Simulation summary

Within HISS, tetragonal TiCoAl (space group I4mm, No. 107) (ε_[001] = -1.5%, uniaxial) is found to have a calculated band gap of 0.00 eV.

orthorhombic Sb₄GaP₄As (space group Imm2, No. 44) (with the lattice vectors of In₄GaP₄As) was studied in hybrid DFT (HSE06), where its calculated band gap equals 0.00 eV.

PbLaNaSeTe2 (space group Cmcm) was studied in hybrid DFT (HSE06), where its calculated band gap equals 1.71 eV.

Within hybrid DFT (HSE06), AgAlTe2 (space group I-42d) (+1.6% biaxial strain in the (110) plane) is found to have a calculated band gap of 1.98 eV. In experiments on unstrained AgAlTe2 (I-42d), the band gap is 2.27 eV.

Within RS-DDH, tilasite (CaMgAsO₄F) (at p = 4 GPa) is found to have a calculated band gap of 8.20 eV.

tetragonal YAg₂Zn₂ (space group I4/mmm, No. 139) (biaxially strained by -1.2% in the (110) plane) was studied in hybrid DFT (HSE06), where its calculated band gap equals 0.00 eV.

trigonal InGa₅P₃Bi₃ (space group P3m1, No. 156) was studied in HISS, where its calculated band gap equals 0.00 eV.

Within hybrid DFT (HSE06), orthorhombic SrHfO₃ (space group Cmcm, No. 63) is found to have a calculated band gap of 5.60 eV. As measured, SrHfO3 (cubic perovskite, Pm-3m) has a band gap of 6.1 eV.

Within HSE12s, orthorhombic BaN₆ (space group Fddd, No. 70) (with the lattice vectors of CaN₆) is found to have a calculated band gap of 5.03 eV.

Within GFN1-xTB (tight binding), rhombohedral WS₂ (biaxially strained by -2.4% in the (0001) plane) (remark: doubtful: it relaxed to a cell whose proportions differ from the given one's by over 8%) is found to have a calculated band gap of 1.81 eV. Measurements on unstrained WS2 (3R, R3m) find an optical gap of 2.07 eV.

Within hybrid DFT (HSE06), trigonal Sb₂GaN₂As (space group P3m1, No. 156) (with the lattice vectors of In₂GaN₂As) is found to have a calculated band gap of 0.00 eV.

Within MN12-SX, rhombohedral Sc₂In₂GaN₅ (space group R-3m, No. 166) is found to have a calculated band gap of 2.35 eV.

rhombohedral Mg₂InGa₃O₈ (space group R-3m, No. 166) was studied in TASK, where its calculated band gap equals 4.70 eV.

Within QSGW, rhombohedral LiSc₂TaO₆ (space group R3, No. 146) (biaxially strained by +1.5% in the (0001) plane) is found to have a calculated band gap of 7.56 eV.

NaGdSe2 (space group R-3m) (-1.6% biaxial strain in the (0001) plane) was studied in DFT (r2SCAN), where its calculated band gap equals 1.79 eV.

Within HISS+SOC, WRuSiGe3 (space group Cm) is found to have a calculated band gap of 0.00 eV.

Within DD-r2SCANH, hexagonal Gd₂O₃ (space group P-3m1, No. 164) (remark: doubtful: the k-points may have missed a band edge, or a crossing of bands) is found to have a calculated band gap of 6.08 eV. When Gd2O3 (Ia-3) is measured, the band gap is 5.3 eV (approximate).

Within hybrid DFT (HSE06), zinc-blende GaN (space group F-43m, No. 216) (under +1.5% shear between [110] and [001]) is found to have a calculated band gap of 2.95 eV. In experiments on unstrained GaN (zincblende, F-43m), the band gap is 3.3 eV (direct).

Within HSE12s, Au3InAl2 (space group P4/mmm) is found to have a calculated band gap of 0.00 eV.

Within DFT (PBEsol), rhombohedral SnB (space group R3m, No. 160) is found to have a calculated band gap of 0.00 eV.

Within GW (G0W0@HSE06), tetragonal ScInGa₂N₄ (space group I-4, No. 82) is found to have a calculated band gap of 3.28 eV.

Within HISS, rhombohedral CaIn₂B₂O₇ (space group R32, No. 155) (at p = 2 GPa) is found to have a calculated band gap of 5.44 eV.

monoclinic Zn₂GaAl (space group C2/m, No. 12) (at p = 8 GPa) was studied in HISS, where its calculated band gap equals 0.00 eV.

Within hybrid DFT (HSE06), tetragonal InAlP₂ (space group P-4m2, No. 115) (biaxially strained by +3% in the (001) plane) is found to have a calculated band gap of 2.34 eV. As measured, In0.5Al0.5P (zincblende random alloy, F-43m) has a smallest direct gap of 2.6 eV (film, low-temperature optical absorption).